Task: estimate the LDA result for In substituting for Cd (site 1 of 2) in Mg2Cd2ZnHgTe6 (C2) (1 in 6).
Answer: theoretical largest spacing between adjacent energy levels near the Fermi level 0.737 eV and theoretical E_gap (HOMO-LUMO) 0.000 eV

Q: What does r2SCAN+rVV10 give for a S-on-As substitution in AgBiAsI (R3m, #160) (with 25% sulfur)?
A: The theoretical largest spacing between adjacent energy levels near the Fermi level is 0.569 eV and the theoretical E_gap (HOMO-LUMO) is 0.000 eV.

Task: estimate the PBEsol result for alpha-CsHF2.
Answer: theoretical largest spacing between adjacent energy levels near the Fermi level 6.409 eV and theoretical E_gap (HOMO-LUMO) 6.409 eV

Task: estimate the HSE06@PBE result for an As-on-O substitution in rutile GeO2 (P4_2/mnm, #136) (substitution level 1/16) (remark: doubtful).
Answer: theoretical largest spacing between adjacent energy levels near the Fermi level 1.297 eV
When undoped GeO2 (rutile, P42/mnm) is measured, the optical gap is 5.35 eV (direct-allowed transition).

Q: What does PBE+D4 give for a P-on-S substitution (site 1 of 4) in CdZn2S2Te (P3m1, #156) (substitution level 1/12)?
A: The theoretical largest spacing between adjacent energy levels near the Fermi level is 0.332 eV and the theoretical E_gap (HOMO-LUMO) is 0.000 eV.

Q: What does PBE give for a neutral In vacancy (4-fold site) in InGaO3 (Cm, #8) (30 atoms per supercell)?
A: The theoretical largest spacing between adjacent energy levels near the Fermi level is 0.837 eV and the theoretical E_gap (HOMO-LUMO) is 0.178 eV.
Experimentally, undoped InGaO3 (β-Ga2O3 type, C2/m) has a band gap of 3.3 eV (approximate).

Q: What does PBEsol give for a Si-on-Al substitution in alpha-CuAlCl4 (substitution level 1/4)?
A: The theoretical largest spacing between adjacent energy levels near the Fermi level is 1.375 eV and the theoretical E_gap (HOMO-LUMO) is 0.344 eV.
In the lab, undoped CuAlCl4 (P-42c) shows an optical gap of 4.3 eV (powder, diffuse reflectance edge).

Q: What does HSE06 give for MgZnO2 (P3m1, #156)?
A: The theoretical largest spacing between adjacent energy levels near the Fermi level is 3.196 eV and the theoretical E_gap (HOMO-LUMO) is 3.196 eV.
Experiment gives Mg0.5Zn0.5O (alloy) a band gap of 4.5 eV (film, metastable solid solution).

Q: What does HSEsol give for a Ga-on-Sn substitution (site 2 of 2) in ZrTiSn2S8 (P3m1, #156) (substitution level 1/6)?
A: The theoretical largest spacing between adjacent energy levels near the Fermi level is 0.426 eV and the theoretical E_gap (HOMO-LUMO) is 0.000 eV.

Q: What does HSE03 give for a Ta-on-Mo substitution in α-Na2MoO4 (substitution level 1/8)?
A: The theoretical largest spacing between adjacent energy levels near the Fermi level is 4.724 eV, the theoretical E_gap (HOMO-LUMO) is 0.592 eV, the total spin magnetic moment of the cell is 1 μB and the maximum local spin moment is 0.230 μB.
As measured, undoped Na2MoO4 (Fd-3m) has an optical gap of 4.57 eV (absorption edge from [F(R)hv]^2 plot, UV-Vis diffuse reflectance).

Task: estimate the HSE06@PBE result for BaSrCd4As4 (P-3m1, #164).
Answer: theoretical largest spacing between adjacent energy levels near the Fermi level 0.778 eV and theoretical E_gap (HOMO-LUMO) 0.778 eV

Q: What does HSE06 give for a Fe-on-Zn substitution in CdZnO2 (Pmn2_1, #31) (substitution level 1/8) (remark: doubtful: the moment doesn't fit the electron count, so bands are partly filled on this k-mesh)?
A: The theoretical largest spacing between adjacent energy levels near the Fermi level is 1.326 eV, the theoretical E_gap (HOMO-LUMO) is 0.000 eV, the total spin magnetic moment of the cell is 4.25 μB and the maximum local spin moment is 3.766 μB.

Task: estimate the HSE06 result for a N-on-O substitution (site 3 of 3) in SiO2 (Ima2, #46) (with 12.5% nitrogen).
Answer: theoretical largest spacing between adjacent energy levels near the Fermi level 3.566 eV, theoretical E_gap (HOMO-LUMO) 2.881 eV, total spin magnetic moment of the cell 1 μB and maximum local spin moment 0.576 μB
When undoped SiO2 (phase not stated) is measured, the band gap is 9.0 eV (300 K).

Task: estimate the HSE06 result for InN.
Answer: theoretical largest spacing between adjacent energy levels near the Fermi level 0.564 eV and theoretical E_gap (HOMO-LUMO) 0.564 eV
Experimentally, it has a band gap of 0.7 eV (photoluminescence).

Q: What does HSE06 give for Ge3N4 (I-43d, #220)?
A: The theoretical largest spacing between adjacent energy levels near the Fermi level is 3.291 eV and the theoretical E_gap (HOMO-LUMO) is 3.291 eV.

Task: estimate the PW91 result for a neutral S-on-Ta antisite defect in a sheet of ZrTaS4 (36 atoms per supercell).
Answer: theoretical largest spacing between adjacent energy levels near the Fermi level 0.348 eV and theoretical E_gap (HOMO-LUMO) 0.000 eV

Task: estimate the LDA result for a neutral Sn interstitial in SnC (P63mc) (36-atom cell).
Answer: theoretical largest spacing between adjacent energy levels near the Fermi level 0.539 eV and theoretical E_gap (HOMO-LUMO) 0.539 eV

Task: estimate the PBE result for Cl substituting for S (site 3 of 5) in Cd4HgS5 (Cm) (1 in 15).
Answer: theoretical largest spacing between adjacent energy levels near the Fermi level 0.328 eV and theoretical E_gap (HOMO-LUMO) 0.000 eV

Task: estimate the rVV10 result for a neutral Sc vacancy in ScGe2SbTe5 (P3m1, #156) (36 atoms per supercell).
Answer: theoretical largest spacing between adjacent energy levels near the Fermi level 0.333 eV and theoretical E_gap (HOMO-LUMO) 0.000 eV

Q: What does r2SCAN+rVV10 give for MnMoO4 (P2/c, #13) (remark: not the ground state; doubtful: the moment doesn't fit the electron count, so bands are partly filled on this k-mesh)?
A: The theoretical largest spacing between adjacent energy levels near the Fermi level is 0.306 eV and the theoretical E_gap (HOMO-LUMO) is 0.000 eV.

Task: estimate the RPBE+D3 result for a Sn-on-Sb substitution in K3SbSe4 (R3c, #161) (substitution level 1/4) (remark: doubtful: the moment doesn't fit the electron count, so bands are partly filled on this k-mesh).
Answer: theoretical largest spacing between adjacent energy levels near the Fermi level 1.445 eV and theoretical E_gap (HOMO-LUMO) 0.000 eV

Q: What does PBE give for Ga substituting for Zn in CdZnSSe (R3m) (1 in 7)?
A: The theoretical largest spacing between adjacent energy levels near the Fermi level is 0.653 eV and the theoretical E_gap (HOMO-LUMO) is 0.000 eV.
In experiments on Cd0.5Zn0.5S0.5Se0.5 (wurtzite, P63mc), the band gap is 2.43 eV (film, 300 K, optical transmission).

Task: estimate the HSE06 result for InGa3Al2N6 (P-4m2, #115).
Answer: theoretical largest spacing between adjacent energy levels near the Fermi level 2.701 eV and theoretical E_gap (HOMO-LUMO) 2.701 eV

Task: estimate the HSE06@PBE result for HfSi3O8 (C2/m).
Answer: theoretical largest spacing between adjacent energy levels near the Fermi level 5.513 eV and theoretical E_gap (HOMO-LUMO) 5.513 eV